DFT results

We ran HSE06 hybrid DFT on Zn2SiSe4 (I-42m) and found that its atomic volume is 24.3 Å³/atom.

We ran a hybrid's calculation of manganese's light (HSE06 ΔSCF on r2SCAN+U's structure, scaled to measurement) on Ag2MgSiS4 (I-42m, no. 121) and found that its photon energy of Mn(II) emission is 1.961 eV.

When β-BiFeO3 (transition: Néel) is calculated with r2SCAN+U+rVV10 fit to orders, the T_N^MF (total-energy mapping) is 751 K, the θ_CW (fit to energies of magnetic configurations) is -871 K, the magnon bandwidth W from a fit to the energies of magnetic configurations is 77 meV and the spin-wave velocity (total-energy mapping) is 25.9 km s⁻¹. Measurements on BiFeO3 (R3c) find a highest magnon energy of 72.5 meV (at 5 K, by inelastic neutron scattering, on co-aligned single crystals).

When MgBe2Te3 (Cmc2_1, no. 36) is calculated with r2SCAN meta-GGA, the shear modulus of elasticity is 27 GPa and the modulus of elasticity in tension is 69 GPa.

We ran r2SCAN meta-GGA on ScFe3Si2 (Pmmn, no. 59) and found that its ΔH_f is -0.44 eV/atom.

We ran r2SCAN+rVV10 on a (001)-oriented surface of Ni4Pt5 (C2/m, no. 12) and found that its γ_surf is 2.52 J m⁻².

We ran r2SCAN meta-GGA on Be35NiSe36 (P1, no. 1) and found that its ΔH_f is -0.83 eV/atom.

When LiBaN (P42/mmc) is calculated with r2SCAN meta-GGA, the atomic volume is 20.6 Å³/atom.